Task: estimate the HSE06 result for RbAuO (I4/mmm).
Answer: volume per atom 24.7 A^3/atom

Task: estimate the linear response in PBEsol result for AcPd (Cmcm).
Answer: electron-phonon interaction constant λ 0.34

Q: What does r²SCAN+rVV10 give for Pb2SICl (Pnma)?
A: The ρ is 6.36 g/cc, the decomposition energy (negative if stable) is 27 meV/atom and the cohesive energy of the solid is 3.31 eV atom⁻¹.

Q: What does r2SCAN give for CaY3Co2 (P3m1)?
A: The magnetic moment per atom is 0.00 μB per atom.

Task: estimate the phonons alone in r²SCAN, at 300 K result for VB2 (vanadium diboride) (I41/amd).
Answer: mean free path of conduction electrons at 300 K with the r2SCAN meta-GGA 6.0 nm

As measured, ZnSe (phase not stated) has an electronic permittivity of 5.9 (optical dielectric constant).
Q: What does r2SCAN give for wurtzite ZnSe (P63mc)?
A: The ε∞ is 6.29, the lowest optical phonon frequency at Γ is 55 cm^-1, the maximum zone-center phonon frequency with LO-TO splitting is 249 cm^-1 and the mean polar phonon frequency is 205 cm^-1.

Q: What does r2SCAN give for AuGa4 (I4/mmm)?
A: The formation enthalpy is -0.05 eV atom⁻¹.

When HgIn2Se4 (I-4) is measured, the band gap is 1.45 eV. When HgIn2Se4 (I-4) is measured, the band gap is 1.58 eV (experimental column of Table 2).
Task: estimate the HSE06 result for HgIn2Se4 (mercury indium selenide) (Pc).
Answer: theoretical Eg^dir 1.48 eV and theoretical Eg (with SOC) 1.36 eV

Experiment gives RbIn(SeO3)2 (Pnma) a volume of 16.77 Å³/atom (200 K, diffraction).
Q: What does HSE06 give for RbIn(SeO3)2 (P-3m1)?
A: The volume per atom is 20.4 A^3/atom.

Task: estimate the r2SCAN result for Pt2CuSi6 (I4/mmm).
Answer: ρ 7.41 g/cc, decomposition energy (negative if stable) 137 meV/atom, cohesive energy of the solid 4.98 eV atom⁻¹ and D(EF) 0.27 per eV per atom

Q: What does linear response in PBEsol give for Zr3CdAl (Cmmm)?
A: The electron-phonon interaction constant λ is 0.55.

Q: What does r2SCAN give for NaMn2SbS (P4mm)?
A: The electron effective mass for density of states calculations is 1.13 m0, the smallest principal value of the conduction-band effective mass tensor is 0.83 m0, the electron effective mass in the heaviest direction is 2.64 m0, the CB to CB+1 separation ΔE at the CBM k-point is 0.16 eV, the hole DOS mass is 2.76 m0 and the smallest principal effective mass of holes is 0.32 m0.

Q: What does r2SCAN give for Au2ThF6 (P-62m)?
A: The formation enthalpy is -2.55 eV atom⁻¹.

Q: What does r²SCAN+rVV10 give for AgAuBr4 (P-42c)?
A: The theoretical Eg^dir is 0.71 eV.

Task: estimate the r2SCAN result for NaVO2(OH)2 (Fdd2).
Answer: volume per atom 11.0 A^3/atom

Q: What does r²SCAN+rVV10 give for LaPtAlSi (Cmcm)?
A: The magnetic moment per atom is 0.00 μB per atom.

Q: What does phonons alone in PBEsol, at 300 K give for Hf2S (dihafnium sulfide) (P63/mmc)?
A: The electron λ_mfp(300 K) is 5.5 nm.

Task: estimate the r2SCAN result for NaTlCl4 (I41/a).
Answer: ρ 3.81 g/cc and cohesive energy of the solid 2.67 eV atom⁻¹

Q: What does r²SCAN+rVV10, from the optical spectrum give for C49 zirconium disilicide?
A: The Drude plasma frequency is 3.72 eV.

Q: What does r2SCAN give for UTiV2O10 (C2/c)?
A: The magnetic moment per atom is 0.00 μB per atom.

Task: estimate the r²SCAN+rVV10 result for Tl2ThSnTe4 (P2/c).
Answer: magnetic moment per atom 0.00 μB per atom

Q: What does r2SCAN give for Sc2PtAu (P4/mmm)?
A: The ρ is 10.79 g/cc, the decomposition energy (negative if stable) is 10 meV/atom, the cohesive energy of the solid is 5.37 eV atom⁻¹ and the D(EF) is 0.59 per eV per atom.

Task: estimate the r2SCAN result for HgGaF4 (P21/c).
Answer: formation enthalpy -2.37 eV atom⁻¹

Task: estimate the r²SCAN+rVV10 result for Zn5O4Cl2 (P-4m2).
Answer: magnetic moment per atom 0.00 μB per atom